bcc Fe in Im-3m; GGA-PBEsol; atomic volume 10.8 Å³/atom [measured: volume 11.78 Å³/atom (diffraction)]
PbWO5 (lead tungsten oxide) in Pmn21, P = 6 GPa; MACE-MPA-0 (machine-learned potential); atomic volume 15.1 Å³/atom
HgZnS2 (mercury zinc sulfide) in P3m1; PBE+D3(BJ); atomic volume 22.5 Å³/atom
PbHgTe2 (lead mercury telluride) in R-3m, P = 2 GPa; r2SCAN meta-GGA; atomic volume 30.2 Å³/atom
Fe2Ni in Fmmm; MEAM (force field); atomic volume 11.6 Å³/atom
tausonite (strontium titanium trioxide), P = 20 GPa; DFT-LDA; atomic volume 10.6 Å³/atom [measured: SrTiO3 (Pm-3m) at ambient pressure: volume 11.91 Å³/atom (diffraction)]
hexagonal gallium mononitride, uniaxial [0001] strain of -2%; GFN1-xTB (tight binding); atomic volume 12.8 Å³/atom [measured: unstrained GaN (P63mc): volume 11.52 Å³/atom (diffraction)]
NbMoAs2 in Pmm2, +3% biaxial strain in the (010) plane; PET-OMAD-S (machine-learned potential); atomic volume 17.0 Å³/atom
Ni7Al2Ge2 (nickel aluminum germanide) in P-6m2; AM05; atomic volume 11.9 Å³/atom
GeSeSn2Te2 in P21/m; GGA-PBE; atomic volume 29.5 Å³/atom
S3Se7Sn5 in Cm, biaxial ε∥ = +1.6%, (010) plane; PBE+D3(BJ); atomic volume 25.4 Å³/atom
yttrium(III) fluoride in P-3m1; r2SCAN meta-GGA; atomic volume 14.6 Å³/atom [measured: YF3 (Pnma): volume 11.95 Å³/atom (diffraction)]
Hf3ZrO8 in P-42m, -2.4% biaxial strain in the (001) plane; r2SCAN meta-GGA; atomic volume 10.6 Å³/atom
Gd2O5Te2Ti2 in I4/mmm; PBE+U; atomic volume 19.0 Å³/atom
CNRuTa in R3m; GGA-PBE; atomic volume 10.9 Å³/atom
CSi5 in I-4m2, uniaxial [001] strain of -1%; optB88-vdW; atomic volume 16.6 Å³/atom
PbCd4Se5 (lead cadmium selenide) in Imm2, biaxial ε∥ = +1.5%, (010) plane; GGA-PBE; atomic volume 32.2 Å³/atom
GaSb in Pa-3; GGA-PBEsol; atomic volume 26.0 Å³/atom
Br2Cl2MnZn in C2/m; rVV10; atomic volume 24.5 Å³/atom
Bi4GeSnTe8 in C2/m; vdW-DF-C09; atomic volume 32.5 Å³/atom
CaHgF3 (calcium mercury fluoride) in R3c; GGA-PBE; atomic volume 17.6 Å³/atom
Cl6CsGe2K in P4/mmm; GGA-PBEsol; atomic volume 27.9 Å³/atom
CsMoF3 (cesium molybdenum fluoride) in Pm-3m; GGA-PBEsol; atomic volume 17.5 Å³/atom
GeSi2 in P-3m1, uniaxial [1-100] strain of +2.4%; rSCAN; atomic volume 21.3 Å³/atom